Computed values

[r2SCAN] Ga2V4N (space group I41/amd, No. 141): nearest-neighbour bond length d(V–N) = 1.98 angstrom, nearest-neighbour bond length d(V–Ga) = 2.65 angstrom
[HSE06] DyPSeS3 (space group P-1, No. 2) (remark: 4f levels left out): calculated VBM–CBM gap = 2.67 eV
[r2SCAN] Cu7Ag (space group Pmmm): B0 = 151 GPa
[r2SCAN] Sn8CaSr2 (space group C2/m, No. 12): ⟨q_Bader⟩(Sr) = 1.37 e, ⟨q_Bader⟩(Ca) = 1.38 e, ⟨q_Bader⟩(Sn) = -0.51 e
[r2SCAN] Zr2PtIn (space group P4/mmm): resistivity × MFP, worst axis = 14.9 ×10⁻¹⁶ Ω m²
[r2SCAN] CuCaTeF (space group P4/nmm, No. 129): B0 = 63 GPa
[r2SCAN] EuYF5 (space group C2/c): electron effective mass m* = 0.96 m_0
[r2SCAN] Zn2BaF7 (space group Cmmm, No. 65): EFG Vzz (Ba) = 11.6 ×10²¹ V/m², η of the EFG at Ba = 0.82, magnitude of the Ba quadrupole coupling constant = 66.3 MHz, position of the highest-frequency peak in the barium NQR spectrum = 36.6 MHz, EFG Vzz (Zn) = 1.18 ×10²¹ V/m², η of the EFG at Zn = 0.87
[r2SCAN] ZnIr2Sc3 (space group P4/mmm, No. 123): reflectivity at 450 nm = 40 %, reflectivity at 550 nm = 48 %, reflectivity at 633 nm = 58 %, reflectivity at 650 nm = 59 %
[r2SCAN+rVV10] RbSrHgBr5 (space group C2/c): nearest-neighbour bond length d(Hg–Br) = 2.62 angstrom, nearest-neighbour bond length d(Sr–Br) = 2.92 angstrom, nearest-neighbour bond length d(Rb–Br) = 3.33 angstrom
[r2SCAN+U] CoPuF6 (space group R-3): formation enthalpy = -3.27 eV/atom
[r2SCAN] MnZr6Te2 (space group P-62m, No. 189): logarithmic derivative of the magnetic moment with respect to volume = 2.08, bulk modulus (K) = 108 GPa
[r2SCAN] CeRhGe3 (space group I4mm): D(EF) = 0.33 per eV per atom
[r2SCAN] Ca2NiIrSn2 (space group Ibam): D(EF) = 0.62 per eV per atom
[r2SCAN] LaSeF (space group P-6m2, No. 187): slope of Eg versus pressure = -14.9 meV/GPa, calculated dE_g/d ln V = 1.26 eV, calculated rate of change of the minimum vertical gap with the natural logarithm of volume = 1.26 eV, bulk modulus (K) = 84.0 GPa
[r2SCAN] zinc-blende BeS (space group F-43m): B0 = 97 GPa [lab value: bulk modulus = 105 GPa]